DFT results

Q: What does r2SCAN+rVV10 give for Ag2EuSiSe4 [I222]?
A: The volume per atom is 24.1 Å3/atom.

Q: What does r2SCAN+rVV10 give for Mn2Fe6O11 [P1]?
A: The volume per atom is 10.4 Å3/atom.

In the lab, YbAsO4 (I41/amd) shows a volume of 12.64 Å³/atom (293 K, diffraction).
Q: What does r2SCAN give for zircon-type ytterbium orthoarsenate?
A: The volume per atom is 12.7 Å3/atom.

Task: estimate the r2SCAN+rVV10 result for RbPbCl3 (rubidium lead trichloride) [Pnma].
Answer: volume per atom 29.9 Å3/atom

Task: estimate the r2SCAN+rVV10 result for BaFeON [I212121].
Answer: volume per atom 15.8 Å3/atom

Task: estimate the r2SCAN+D4 result for (PF3)(P2O2F4) [P1].
Answer: volume per atom 15.9 Å3/atom

Task: estimate the r2SCAN result for Li6TlNbO6 [R-3m].
Answer: volume per atom 10.2 Å3/atom

Task: estimate the r2SCAN+rVV10 result for LiAgBaF6 [I-4].
Answer: volume per atom 14.7 Å3/atom

Q: What does r2SCAN+rVV10 give for Fr2NaLuCl6 [Fm-3m]?
A: The volume per atom is 29.9 Å3/atom.

Task: estimate the r2SCAN result for Re2CuAl2 [I4/mmm].
Answer: volume per atom 13.8 Å3/atom

Task: estimate the r2SCAN result for EuNiP [P63/mmc].
Answer: volume per atom 18.4 Å3/atom

Q: What does r2SCAN give for PaOs [Cmcm]?
A: The volume per atom is 21.1 Å3/atom.